| compound | symmetry | case | method | remark | result | expt. |
|---|---|---|---|---|---|---|
| half-Heusler ScPdSb | - | - | hybrid DFT (HSE06) | - | calculated band gap 0.48 eV | band gap = 0.23 eV |
| ScRhNiZn | No. 216 | - | PET-OMat-S (machine-learned potential) | without LO-TO splitting | highest zone-center phonon frequency 246 cm-1 | - |
| Nb3MoRu2 | No. 65 | +1.5% biaxial strain in the (001) plane | DFT (r2SCAN) | - | lattice constant a 4.551 Å; lattice constant b 13.68 Å; lattice constant c 3.144 Å; density 9.784 g/cm³; mean distance to the nearest neighbour 2.752 Å; shortest distance from Nb to its first shell of neighbours 2.738 Å | - |
| Cu2MgSiS4 | No. 7 | - | HSE12s | - | volume 19.1 Å³/atom | Cu2MgSiS4 (Pmn21): volume = 18.83 Å³/atom (293 K, diffraction) |
| B2AsP | No. 26 | - | PBEsol+D3(BJ) | - | volume 12.3 Å³/atom | - |
| Mg2CdZnO4 | No. 121 | - | MACE-MPA-0+D3(BJ) (machine-learned potential) | - | shear modulus (Hill average) 34.28 GPa; Young's modulus (Hill average) 93.29 GPa; elastic constant C11 139.1 GPa; elastic constant C12 101.8 GPa; elastic constant C13 100.9 GPa; elastic constant C33 122.8 GPa | - |
| ScZn2SbSO5 | No. 1 | - | r2SCAN+rVV10 | - | hole mass (harmonic mean over directions) 1.308 m_e; energy of mixing from ScZn2SbO6 and ScZn2SbS6 in the R3 structure 61.03 meV/atom | - |
| Ta2RuAl | Immm | on the lattice of Mo2RuAl | WC | - | density of states within about 0.2 eV of the Fermi level 0.631 states/eV per atom; mean Fermi velocity 4.150 10⁵ m/s | - |
| Sc2Mn3RuSi4 | C222 | - | DFT (r2SCAN) | - | density 5.162 g/cm³; mean distance to the nearest neighbour 2.469 Å; lattice constant a 5.376 Å; lattice constant b 10.44 Å; lattice constant c 5.369 Å; mean distance from Mn to its 4 nearest neighbours 2.386 Å | - |
| CdHg2Te3 | Cmc21 | - | Stillinger-Weber (force field) | - | lowest optical phonon at the zone centre (negative if imaginary) 41.79 cm⁻¹ | - |
| Au2CdSnS3Te | Cm | - | r2SCAN+SOC | - | calculated band gap 0.00 eV | - |
| Sr2SiGeO6 | No. 4 | - | MACE-MPA-0 (machine-learned potential) | - | bulk modulus 44 GPa | - |
| In3GaN4 | R3m | - | DFT-PBEsol | - | formation energy -0.08 eV/atom | - |
| InAlPAs | No. 160 | +3% biaxial strain in the (0001) plane | DFT (r2SCAN) | - | volume 25.3 Å³/atom | - |
| MgZn2SbS4 | I-42m | - | DFT (r2SCAN) | - | formation energy -0.66 eV/atom | - |
| Tl2CdF4 | No. 139 | - | HSEsol | without LO-TO splitting | highest zone-center phonon frequency 422 cm-1 | - |